Q: What does r2SCAN+rVV10 give for PtGa2SiS6 [P21/c]?
A: The volume is 21 Å³/atom.

Task: estimate the r²SCAN result for Nb3In6Si [C2/m].
Answer: volume 23 Å³/atom

Q: What does HSE06+D3 give for C18H16N4S2 [P21/c]?
A: The volume is 10 Å³/atom.

Task: estimate the r²SCAN result for Al2VO4 [P4122].
Answer: volume 10 Å³/atom

Q: What does r²SCAN give for HfV2Co [P21/m]?
A: The volume is 15 Å³/atom.

Task: estimate the r²SCAN result for LiLaGe [P63mc].
Answer: volume 24 Å³/atom

Q: What does r²SCAN give for ZrNbAl [Pmmm]?
A: The volume is 19 Å³/atom.

Task: estimate the r²SCAN result for Al3O5 [C2/m].
Answer: volume 10 Å³/atom

Q: What does r2SCAN+rVV10 give for K3Ag3As2 [R-3m]?
A: The volume is 27 Å³/atom.
When it is measured, the volume is 27.64 Å³/atom (diffraction).

Task: estimate the r2SCAN+D4 result for Sb2Po2Se [Pnma].
Answer: volume 34 Å³/atom

Q: What does r²SCAN give for Ge2TeO6 [P-31m]?
A: The volume is 11 Å³/atom.

Q: What does r²SCAN give for In2RuO5 [Pnma]?
A: The volume is 12 Å³/atom.

Q: What does r²SCAN give for SrSnC [P63/mmc]?
A: The volume is 27 Å³/atom.

Task: estimate the r²SCAN result for ZnHfMoO6 [Pnc2].
Answer: volume 11 Å³/atom

Q: What does r²SCAN give for CrMoO3 [R3c]?
A: The volume is 11 Å³/atom.

Q: What does r²SCAN give for MnHfN [P21/m]?
A: The volume is 13 Å³/atom.

Task: estimate the r²SCAN result for BaGa2TiO6 [P-31m].
Answer: volume 14 Å³/atom

Task: estimate the r²SCAN result for Sn2Si [P21/m].
Answer: volume 30 Å³/atom

Task: estimate the r²SCAN result for InAlO [P3].
Answer: volume 16 Å³/atom

Q: What does r²SCAN give for InTaO [P4mm]?
A: The volume is 17 Å³/atom.

Q: What does r2SCANh give for LaNiO2 [C2/m]?
A: The volume is 18 Å³/atom.

Task: estimate the r2SCAN+rVV10 result for CaLaThB3N6 [P-1].
Answer: volume 12 Å³/atom

Task: estimate the r2SCAN+rVV10 result for BiCuVO4(O2) [P21/c].
Answer: volume 13 Å³/atom

Q: What does r2SCAN+U give for spinel zinc ferrite [Fd-3m]?
A: The volume is 11 Å³/atom.
Experimentally, it has a volume of 10.74 Å³/atom (diffraction).

Task: estimate the r2SCAN+U result for CaSmNiFeO6 [P21].
Answer: volume 11 Å³/atom

Q: What does r²SCAN give for Mg4SiN4 [Cmcm]?
A: The volume is 11 Å³/atom.

Task: estimate the r2SCAN+U+rVV10 result for V2MoO7 [Cc].
Answer: volume 11 Å³/atom

Task: estimate the r2SCAN+U result for SrMnWO6 [Pna21].
Answer: volume 12 Å³/atom

Q: What does r2SCAN+rVV10 give for BiCuTiO4 [Pmc21]?
A: The volume is 14 Å³/atom.

Task: estimate the r2SCAN+rVV10 result for LaYNi2Te5 [P1].
Answer: volume 30 Å³/atom

Q: What does r²SCAN give for BaZnTi2N4 [P3121]?
A: The volume is 14 Å³/atom.

Q: What does r²SCAN give for ordered Sn0.125Ge0.875 [P-43m]?
A: The volume is 24 Å³/atom.